Simulation summary

In the lab, unstrained ZnS (F-43m) shows a highest zone-centre phonon of 276.9 cm⁻¹ (inelastic neutron scattering at room temperature). sphalerite (zinc sulfide) (under uniaxial strain of +1.6% in the [111] direction) was studied in DFT (PBEsol) (remark: without LO-TO splitting), where its top optical phonon equals 278 cm-1. BaPbZr2O6 in Amm2 (-2.4% biaxial strain in the (001) plane) was studied in DFT (PBEsol), where its energy relative to the unstrained cell equals 14.79 meV/atom and its mean in-plane stress, positive in tension equals -6.435 GPa. Within MACE-MPA-0 (machine-learned potential), MgCdGa4O8 in F-43m is found to have a shear modulus (Hill average) of 62.14 GPa, a Young's modulus (Hill average) of 164.4 GPa, an elastic constant C11 of 200.5 GPa, an elastic constant C12 of 131.8 GPa, an elastic constant C44 of 92.37 GPa and a Poisson's ratio (Hill average) of 0.323. A 2D sheet of LaLuGeI2 (biaxially strained in plane by +2.4%) was studied in DFT (PBEsol), where its mean electron mass equals 0.26 m_e. Within DFT (PBEsol), tetragonal PbCaTi2O6 in P4/mmm, No. 123 (at a pressure of 4.5 GPa) is found to have a change in volume of -2.233 %. As measured, VMn (Pm-3m) has a volume of 12.19 Å³/atom (diffraction). Within PET-OMat-S (machine-learned potential), VMn in Pm-3m is found to have a volume of 11.9 Å³/atom. trigonal In3GaSe3S in P3m1, No. 156 (-3% biaxial strain parallel to (0001)) was studied in PBE+D3(BJ) (remark: without LO-TO splitting), where its top optical phonon equals 292 cm-1. Within GLLB-SC, CuInGeS4 in I-4 is found to have a computed band gap of 2.46 eV. Within r2SCAN meta-GGA, tetragonal BaCaZr2O6 in P4/mmm, No. 123 is found to have a computed smallest direct gap of 4.138 eV. monoclinic HfW2TiO8 in Pm, No. 6 was studied in PET-OMat-S (machine-learned potential) (remark: doubtful: it relaxed to a cell whose proportions differ from the given one's by over 8%; without LO-TO splitting), where its top optical phonon equals 760 cm-1. Within DFT-LDA, monoclinic TiNbN2 in P2/m, No. 10 is found to have a density of states within about 0.4 eV of the Fermi level of 0.414 states/eV per atom. Within PET-OMAD-S (machine-learned potential), trigonal ScInYN3 in P-3m1, No. 164 is found to have a lowest optical phonon at the zone centre (negative if imaginary) of 73.01 cm⁻¹. Within DFT (PBE), cubic Mn (manganese) in Fm-3m, No. 225 is found to have a density of states within about 0.2 eV of the Fermi level of 1.381 states/eV per atom and a mean Fermi velocity of 4.274 10⁵ m/s. hexagonal HfN (hafnium nitride) in P63/mmc, No. 194 (under uniaxial strain of +1.6% in the [0001] direction, other dimensions fixed) was studied in DFT (PBEsol), where its density of states within about 0.2 eV of the Fermi level equals 0.287 states/eV per atom. Within r2SCAN meta-GGA, rutile-type tungsten dioxide is found to have a bulk modulus of 317 GPa. monoclinic Ru5GeSi2 in P2/m, No. 10 (-3% biaxial strain parallel to (100)) was studied in DFT (PBE), where its volume equals 13.3 Å³/atom. Within EAM (force field), cubic WNi2Al in Fm-3m, No. 225 (remark: without LO-TO splitting) is found to have a top optical phonon of 284 cm-1. orthorhombic ZnSi2O5 in Cmcm, No. 63 was studied in DFT (PBEsol), where its computed smallest direct gap equals 4.242 eV. Within r2SCAN meta-GGA, Ti3Ta5C4 in P3m1 (-3% biaxial strain in the (0001) plane) is found to have a lattice constant a of 2.979 Å, a lattice constant c of 20.09 Å, a density of 11.80 g/cm³, a mean distance to the nearest neighbour of 2.264 Å, a shortest distance from Ta to its first shell of neighbours of 2.133 Å and a longest distance from Ta to its first shell of neighbours of 3.022 Å. monoclinic NbMo3 in C2/m, No. 12 (Immm-type ordering) was studied in SevenNet-0 (machine-learned potential), where its energy relative to the P2/m order equals -8.766 meV/atom. monoclinic Zn2Al3 in C2/m, No. 12 was studied in DFT (PBEsol), where its computed band gap equals 0.00 eV. Within r2SCAN meta-GGA, AlNbO4 in Pnc2 is found to have a computed band gap of 3.55 eV. Experimentally, unstrained TaO2F (Pm-3m) has an optical gap of 4.1 eV (powder, diffuse reflectance). Within DFT-LDA, tetragonal TaO2F (tantalum dioxyfluoride) in P42/mmc, No. 131 (-0.8% biaxial strain parallel to (100)) is found to have a computed band gap of 1.99 eV. tetragonal Pd4Se in P-421c, No. 114 was studied in SCAN (remark: doubtful: it includes the strain energy of another functional's geometry), where its energy of formation equals -0.17 eV/atom.